First-principles data

Eu5Bi3 (P6_3/mcm, No. 193)
functional: DFT-PBEsol
lattice constant a: 9.418 Å
lattice constant c: 6.889 Å
observed: a = 9.555, c = 7.326 Å (diffraction)

TiPt3 (I4/mmm, No. 139)
functional: DFT-HSE06
density of states within about 0.2 eV of the Fermi level: 0.365 states/eV per atom
mean Fermi velocity: 5.331 10⁵ m/s

ErNi2P2 (I4/mmm, No. 139)
functional: v2-sregTM
density of states within about 0.4 eV of the Fermi level: 0.886 states/eV per atom
spin polarisation near the Fermi level: -61.68 %
largest spin moment on one atom: 2.777 μB

Hg2Zn2S3Se (Cm, No. 8), neutral sulfur self-interstitial, 32-atom cell, chemical potentials of the pure elements
functional: vdW-DF3-opt2
remark: doubtful: it includes the strain energy of another functional's geometry
formation energy: 1.31 eV

Ti3CuGa3 (C2/m, No. 12)
functional: DFT-r2SCAN
lattice constant a: 10.29 Å
lattice constant b: 3.114 Å
lattice constant c: 14.04 Å

FeNi2 (P-62m, No. 189)
functional: HSE12
remark: doubtful: the cells may be in different spin or electronic states, so their differences needn't come from the stated change
net magnetic moment: 1.60 μB/atom
observed: FeNi2 (alloy, Fm-3m): saturation moment per atom = 1.444 μB (2 K, SQUID)

La3CoGaS7 (P6_3, No. 173), neutral vacant sulfur site (site 3 of 3), 24-atom supercell
functional: DFT-HSE06
calculated widest gap near the Fermi level: 1.294 eV
calculated gap between filled and empty levels: 1.294 eV
net spin moment of the cell: 6 μB
largest spin moment on one atom: 2.614 μB

FeCoPtNi (R3m), (11-20) surface, 6.5 Å film
functional: DFT-r2SCAN
net magnetic moment: 1.56 μB/atom

BaTiO3 (C222_1, No. 20), substitutional rubidium on the barium site (site 2 of 2), sublattice concentration 1/6
functional: DFT-HSE06
remark: doubtful: it includes the strain energy of another functional's geometry
substitution energy: 4.85 eV

1T-PtSe2 (P-3m1)
functional: rVV10
density of states within about 0.4 eV of the Fermi level: 0.296 states/eV per atom

ZrNbV4 (F-43m, No. 216), substitutional scandium on the zirconium site, sublattice concentration 1/4
functional: mBEEF
density of states within about 0.4 eV of the Fermi level: 1.563 states/eV per atom

Ba3LaRu2O9 (P6_3/mmc, No. 194), neutral silver in an interstitial position, 30-atom supercell
functional: r²SCAN+rVV10
net spin moment of the cell: 5 μB
largest spin moment on one atom: 0.933 μB